When intermetallic Co5PtCu (space group I4mm, no. 107) is calculated with DFT-r2SCAN, the D(E) averaged from about 0.2 eV below to about 0.2 eV above EF is 0.725 states/eV per atom, the spin polarisation near the Fermi level is -59.65 % and the max. atomic spin moment ms is 1.962 μB.

Experimentally, SiO2 (amorphous, fused silica) has a refractive index of 1.55 (at 200 nm). Experimentally, SiO2 (α-quartz, P3121) has an exciton binding energy of 0.6 eV (single crystal, approximate, absorption edge minus first exciton peak). When beta-cristobalite SiO2 (space group I-42d, no. 122) is calculated with HSE06+BSE, the binding energy Eb of the lowest-energy direct exciton is 1.322 eV and the refractive index at λ = 589 nm from the Bethe–Salpeter equation is 1.521.

When the copper cobalt tin selenide CuCoSnSe4 (space group Imma, no. 74) ((001) biaxial strain, ε = +1%) is calculated with DFT-PBEsol, the D(E) averaged from about 0.4 eV below to about 0.4 eV above EF is 0.391 states/eV per atom, the strain energy Es is 1.418 meV/atom and the mean in-plane stress σ∥ (positive = tensile) is 1.094 GPa.

We ran DFT-r2SCAN on NiCu6 (space group C2/m) and found that its minimum first-shell coordination distance d_min of Ni is 2.493 Å and its first-shell Ni bond distance (max.) is 2.525 Å.

We ran MACE-MPA-0 (machine-learned potential) on Ga2InBAs4 (space group P-4m2, no. 115) and found that its c44 is 37.17 GPa, its Hill-averaged Poisson ratio is 0.306, its Vickers hardness (empirical model) is 4.400 GPa, its longitudinal sound speed in the polycrystalline material is 4.477 km/s, its polycrystalline transverse sound velocity is 2.366 km/s and its elastic Debye temperature θD is 278.8 K.

We ran DFT-HSE06 on ordered MgSe0.125Te0.875 (space group Fmm2, no. 42) and found that its electron effective mass m* is 0.20 m_e.

When SrO (Fm-3m) is measured, the volume is 14.99 Å³/atom (diffraction). When the strontium oxide SrO (space group Pm-3m, no. 221) is calculated with DFT-r2SCAN, the atomic volume is 15.0 A^3/atom.

When intermetallic Ni5Al6 (space group Immm, no. 71) is calculated with rev-vdW-DF2, the D(E) averaged from about 0.4 eV below to about 0.4 eV above EF is 0.399 states/eV per atom.

We ran DD-RSH-CAM on LuTeF (space group Cmcm) and found that its computed direct gap Eg,dir is 3.085 eV.

When intermetallic Nb2RuAg3 (space group P63/mmc, no. 194) is calculated with PET-OMat-S (machine-learned potential) (remark: without LO-TO splitting), the ω_max(Γ) is 341 1/cm.

When ordered VPtSe2.5Te1.5 (space group P3m1, no. 156) (AFM, alternating (0001) planes) is calculated with mBEEF, the computed electronic band gap is 0.00 eV.

We ran DFT-PBEsol on UPd5Al2 (space group I4/mmm) (+2.25% biaxial strain in the (110) plane) and found that its magnetic moment per atom is 0.27 μB/atom.

We ran MACE-MPA-0 (machine-learned potential) on intermetallic Ta3Fe2Cu (space group P4/mmm, no. 123) and found that its atomic volume is 14.6 A^3/atom.

We ran DFT-PBEsol on Zn2Ni4RhCoC2 (space group I4/mmm, no. 139) and found that its compression modulus is 230 GPa.

We ran DFT-r2SCAN on intermetallic CuAuIn3 (space group P2/m, no. 10) (at the lattice parameters of PdAuIn3) and found that its D(E) averaged from about 0.2 eV below to about 0.2 eV above EF is 0.404 states/eV per atom.

When the titanium molybdenum silicide TiMo3Si8 (space group Pm, no. 6) is calculated with MS-B86bl (remark: doubtful: it includes the strain energy of another functional's geometry), the formation energy per atom is -0.38 eV atom⁻¹.

When RuN3O3Cl (space group P63mc, no. 186) is calculated with rVV10, the directionally averaged hole effective mass (harmonic mean) is 2.098 m_e, the Hill shear modulus is 4.03 GPa, the Hill-averaged Young's modulus is 11.00 GPa, the c11 is 21.34 GPa and the c12 is 9.35 GPa.

When TaNbPd4 (space group Cmmm) is calculated with DFT-r2SCAN, the D(E) averaged from about 0.2 eV below to about 0.2 eV above EF is 0.522 states/eV per atom.

We ran DFT (LDA) on C8H20Cl4Se2Sn (space group P21/c, no. 14) (under 1 GPa) and found that its computed direct gap Eg,dir is 2.560 eV.

We ran PET-OMat-S (machine-learned potential) on ordered NaIn0.5Al0.5Te2 (space group I-4, no. 82) (remark: doubtful: it relaxed to a cell whose proportions differ from the given one's by over 8%; without LO-TO splitting) and found that its ω_max(Γ) is 300 1/cm.

We ran DFT-r2SCAN on MnCu14Al (space group P4/mmm) and found that its compression modulus is 153 GPa.

We ran r2SCAN+D3(BJ) on the molybdenum selenide MoSe2 (space group P21/m, no. 11) ((001) biaxial strain, ε = -3.6%) and found that its atomic volume is 20.5 A^3/atom.

We ran PET-OMat-S (machine-learned potential) on the indium gallium titanium phosphide InGa2TiP4 (space group P-42m, no. 111) and found that its c44 is 33.12 GPa, its Hill-averaged Poisson ratio is 0.329, its longitudinal sound speed in the polycrystalline material is 5.075 km/s, its polycrystalline transverse sound velocity is 2.565 km/s and its elastic Debye temperature θD is 302.4 K.

We ran DFT-HSE06 on the scandium indium aluminum nitride Sc2In3AlN6 (space group P3m1, no. 156) ((0001) biaxial strain, ε = +3.6%) and found that its atomic volume is 12.1 A^3/atom.

We ran r2SCAN+rVV10 on the zirconium titanium tin sulfide ZrTi2SnS8 (space group P3m1, no. 156) and found that its formation energy per atom is -1.38 eV atom⁻¹.

We ran DFT-r2SCAN on ordered Sn0.2Si0.8C (space group P3m1, no. 156) and found that its computed direct gap Eg,dir is 2.696 eV.

We ran DFT-HSE06 on inverse perovskite InSc3N and found that its compression modulus is 115 GPa.

We ran DFT-r2SCAN on intermetallic FeMnNi3 (space group Cmcm, no. 63) and found that its D(E) averaged from about 0.2 eV below to about 0.2 eV above EF is 0.495 states/eV per atom, its spin polarisation near the Fermi level is -41.57 % and its max. atomic spin moment ms is 3.730 μB.

We ran PBEsol+DMFT on FeSbO4 (space group I41md, no. 109) (+2.4% equibiaxial strain in (001), other strain components zero) and found that its largest lasting magnetic moment of any d shell in the paramagnetic regime is 4.729 μB and its maximum short-time (τ = 0) d-shell moment is 4.754 μB.

When ordered HgSe0.2Te0.8 (space group I-4m2, no. 119) is calculated with SevenNet-l3i5 (machine-learned potential), the formation energy per atom is -0.18 eV atom⁻¹.

We ran rev-vdW-DF2 on PtNb2Se6 (space group C2/m) and found that its formation energy per atom is -0.71 eV atom⁻¹.

We ran PET-MAD-S 1.6 (machine-learned potential) on Ga3B3As4P2 (space group P3m1, no. 156) (remark: without LO-TO splitting) and found that its ω_max(Γ) is 724 1/cm.